DFT results

## Mg$_{2}$TlAl$_{2}$ [P2/m]
hybrid DFT (HSE06) results
volume: 21.0 Å³/atom

## Na2IrF6 [P-31m], at 10 GPa
DFT (PBEsol) results
volume: 11.6 Å³/atom

## α-MoB2 [P6/mmm], +3% biaxial strain in the (11-20) plane
optB88-vdW results
volume: 9.3 Å³/atom
measured: unstrained MoB2 (P6/mmm): volume = 8.14 Å³/atom (diffraction)

## PtTaNbTe$_{6}$ [Cm], -3% isotropic strain within the (001) plane
rVV10 results
volume: 27.1 Å³/atom

## Na$_{4}$TeO$_{5}$ [I4], +1% isotropic strain within the (110) plane
DFT (PBEsol) results
volume: 13.1 Å³/atom
measured: unstrained Na4TeO5 (P-1): volume = 11.88 Å³/atom (diffraction)

## Hg5ZnS4Te2 [P3m1]
PET-MAD-S 1.6+D3(BJ) (machine-learned potential) results
volume: 27.3 Å³/atom

## LaGa$_{2}$ [P6/mmm], under uniaxial strain of -1% in the [1$\bar{1}$00] direction
MS2 results
volume: 23.3 Å³/atom
measured: unstrained LaGa2 (P6/mmm): volume = 23.72 Å³/atom (293 K, diffraction)

## cubic Nb$_{3}$Sn, under uniaxial strain of +0.8% in the [001] direction
DFT (r2SCAN) results
volume: 18.7 Å³/atom
measured: unstrained Nb3Sn (Pm-3n): volume = 18.49 Å³/atom (diffraction)